Within PET-OMAD-S (machine-learned potential), ordered Sn₀.₅Ge₀.₅S₂ (space group I-4) is found to have an elastic constant C44 of 18.08 GPa, a Poisson's ratio (Hill average) of 0.242, a longitudinal speed of sound in a polycrystal of 2.892 km/s, a transverse speed of sound in a polycrystal of 1.687 km/s and an elastic Debye temperature of 189.2 K. Within r²SCAN, ordered Pd₂Ge₀.₅Si₀.₅ (space group P4/mmm) is found to have an elastic constant C44 of 51.21 GPa, a Poisson's ratio (Hill average) of 0.353, a longitudinal speed of sound in a polycrystal of 5.022 km/s, a transverse speed of sound in a polycrystal of 2.391 km/s and an elastic Debye temperature of 318.4 K. Within PBEsol, Rb₂PdH₆ (space group Fm-3m) is found to have an elastic constant C44 of 7.43 GPa, a Poisson's ratio (Hill average) of 0.293, a longitudinal speed of sound in a polycrystal of 2.828 km/s, a transverse speed of sound in a polycrystal of 1.531 km/s and an elastic Debye temperature of 199.0 K. Within r²SCAN, hexagonal close-packed osmium is found to have an elastic constant C44 of 274.8 GPa, a highest zone-centre vibration of the computed cell of 221.3 cm⁻¹, a Poisson's ratio (Hill average) of 0.242, a longitudinal speed of sound in a polycrystal of 5.968 km/s, a transverse speed of sound in a polycrystal of 3.483 km/s and an elastic Debye temperature of 476.7 K. When Os (P63/mmc) is measured, the C44 is 270 GPa (single crystal), the Poisson's ratio is 0.227 (single crystal, Hill average of measured single-crystal constants), the longitudinal speed of sound is 5750 m/s (polycrystal, 293 K), the transverse speed of sound is 3340 m/s (hcp) and the Debye temperature is 500 K (compiled low-temperature limit). CdAlSbSe (space group R3m) was studied in PET-OMat-S (machine-learned potential), where its elastic constant C44 equals 18.62 GPa, its Poisson's ratio (Hill average) equals 0.300, its longitudinal speed of sound in a polycrystal equals 3.942 km/s, its transverse speed of sound in a polycrystal equals 2.108 km/s and its elastic Debye temperature equals 225.8 K. Within MACE-MPA-0 (machine-learned potential), WCo₂Ni (space group P4/mmm) is found to have an elastic constant C44 of 156.5 GPa, a Poisson's ratio (Hill average) of 0.277, a longitudinal speed of sound in a polycrystal of 5.950 km/s, a transverse speed of sound in a polycrystal of 3.305 km/s and an elastic Debye temperature of 483.1 K. Ca₂YS₃ (space group P-3m1) was studied in PET-OMat-S (machine-learned potential), where its elastic constant C44 equals 55.22 GPa, its Poisson's ratio (Hill average) equals 0.231, its longitudinal speed of sound in a polycrystal equals 6.226 km/s, its transverse speed of sound in a polycrystal equals 3.683 km/s and its elastic Debye temperature equals 431.0 K. Within SevenNet-l3i5 (machine-learned potential), Hf₄ZrCu (space group P4/mmm) is found to have an elastic constant C44 of 30.48 GPa, a Poisson's ratio (Hill average) of 0.378, a longitudinal speed of sound in a polycrystal of 3.379 km/s, a transverse speed of sound in a polycrystal of 1.495 km/s and an elastic Debye temperature of 182.6 K. MgCdZn3Te5 (space group R3m) was studied in PET-OMat-S+D3(BJ) (machine-learned potential), where its elastic constant C44 equals 13.44 GPa, its Poisson's ratio (Hill average) equals 0.334, its longitudinal speed of sound in a polycrystal equals 3.481 km/s, its transverse speed of sound in a polycrystal equals 1.739 km/s and its elastic Debye temperature equals 186.2 K. Within GFN1-xTB (tight binding), Ga6N5As (space group P31m) is found to have an elastic constant C44 of 37.68 GPa, a Poisson's ratio (Hill average) of 0.268, a Vickers hardness (empirical estimate) of 6.971 GPa, a longitudinal speed of sound in a polycrystal of 5.176 km/s, a transverse speed of sound in a polycrystal of 2.915 km/s and an elastic Debye temperature of 397.3 K. In₂GaN₂As (space group P3m1) was studied in PET-OMat-S (machine-learned potential), where its elastic constant C44 equals 23.18 GPa, its Poisson's ratio (Hill average) equals 0.343, its Vickers hardness (empirical estimate) equals 4.459 GPa, its longitudinal speed of sound in a polycrystal equals 4.519 km/s, its transverse speed of sound in a polycrystal equals 2.208 km/s and its elastic Debye temperature equals 279.8 K. Within MACE-MPA-0 (machine-learned potential), Ag₂CdSiTe₄ (space group I-42m) is found to have an elastic constant C44 of 16.47 GPa, a Poisson's ratio (Hill average) of 0.351, a longitudinal speed of sound in a polycrystal of 3.122 km/s, a transverse speed of sound in a polycrystal of 1.494 km/s and an elastic Debye temperature of 156.4 K.